Simulation summary

Within r²SCAN, CoO2Sr [Cmmm] is found to have a theoretical VBM–CBM gap of 0.4 eV.

Within HSE, dicesium oxide [P-3m1] is found to have a theoretical VBM–CBM gap of 2.1 eV. As measured, Cs2O (R-3m) has a band gap of 2.0 eV.

FeSiW [F-43m] was studied in HSE, where its theoretical VBM–CBM gap equals 0.6 eV.

Within r²SCAN+rVV10, PdAgSb [F-43m] is found to have a theoretical VBM–CBM gap of 0.0 eV.

Within HSE, KNbO4Sr [P4/nmm] is found to have a theoretical VBM–CBM gap of 2.8 eV.

Within r²SCAN, silver tetrabromomercurate(II) [I-4] is found to have a theoretical VBM–CBM gap of 1.6 eV.

Within HSE, RhSbTe [Pca2_1] is found to have a theoretical VBM–CBM gap of 0.7 eV.

Within HSE, K3P11 [R32] is found to have a theoretical VBM–CBM gap of 2.6 eV.

dibismuth triselenide [Cm] was studied in HSE, where its theoretical VBM–CBM gap equals 0.8 eV. Experimentally, Bi2Se3 (quintuple-layer structure, R-3m) has a band gap of 0.3 eV (ARPES).

Within r²SCAN, Mn2NaSSb [P4mm] is found to have a theoretical VBM–CBM gap of 0.0 eV.

Within r²SCAN, Hf2IrTc [P4/mmm] is found to have a theoretical VBM–CBM gap of 0.0 eV.

Within HSE, OSc4Se5 [C2/m] is found to have a theoretical VBM–CBM gap of 1.2 eV.